DFT results

## MnKBr3 (Pnma, orthorhombic)
r2SCAN+U+rVV10 results
volume per atom: 28.0 Å3/atom

## Br2N2H6 (C2/m, monoclinic)
r2SCAN+D4 results
volume per atom: 12.7 Å3/atom

## AuAgTl2Te4 (I-4, tetragonal)
r²SCAN results
volume per atom: 35.0 Å3/atom

## LuAgIn (P-62m)
r²SCAN results
volume per atom: 22.0 Å3/atom

## Au2HgSe2 (C2/m, monoclinic)
r2SCAN+rVV10 results
volume per atom: 25.9 Å3/atom

## CrFe2Mn3O8 (R3m, rhombohedral)
r2SCAN+U results
volume per atom: 11.1 Å3/atom

## CuAg2TlTe2 (C2/m, monoclinic)
r2SCAN+rVV10 results
volume per atom: 25.3 Å3/atom

## PNH2I2 (Cm, monoclinic)
rev-vdW-DF2 results
volume per atom: 24.6 Å3/atom

## IrNiPb2O6 (R3m, rhombohedral)
PBE results
volume per atom: 12.8 Å3/atom

## Ba4O2TeSe (P4mm)
r2SCAN+rVV10 results
volume per atom: 30.4 Å3/atom

## U2CeO7 (Imm2, orthorhombic)
r2SCAN+U results
volume per atom: 12.6 Å3/atom

## LiLaOS (P4/nmm)
r2SCANh results
volume per atom: 17.6 Å3/atom

## Y2ZnPbBi (R-3m)
r²SCAN results
volume per atom: 27.1 Å3/atom

## Bi3CuZr5 (P6_3/mcm, hexagonal)
r²SCAN results
volume per atom: 21.9 Å3/atom
experiment: volume 22.81 Å³/atom (293 K, diffraction)

## V7O3 (C2/m), no spin
r²SCAN results
volume per atom: 10.7 Å3/atom

## Ga2HgZrLu (P4/mbm, tetragonal), spin-paired calculation
r²SCAN results
volume per atom: 20.0 Å3/atom